| Formula | Space group | Case | Method | Result | observed |
|---|---|---|---|---|---|
| TaS4 | C2/c | - | HSE06+D3(BJ) | calculated widest gap in the density of states around EF 1.117 eV; calculated energy gap between occupied and unoccupied states 1.117 eV | - |
| NbSr2N3 | C2/c | - | B1WC | calculated widest gap in the density of states around EF 3.429 eV; calculated energy gap between occupied and unoccupied states 3.429 eV | - |
| Ga6PAs5 | Pmm2 | substitutional lead impurity at the gallium site (site 3 of 4), 1 in 12 | r²SCAN+SOC | calculated widest gap in the density of states around EF 0.314 eV; calculated energy gap between occupied and unoccupied states 0.000 eV | - |
| Lu2O2S | P-3m1 | substitutional nitrogen impurity at the oxygen site, 1 in 12 | HSE | calculated widest gap in the density of states around EF 2.523 eV; calculated energy gap between occupied and unoccupied states 1.392 eV; net spin magnetization integrated over the cell 1 μ_B; max. atomic spin moment ms 0.514 μ_B | Lu2O2S (P-3m1): optical gap 4.48 eV (at an unstated temperature, by diffuse reflectance, on a powder) |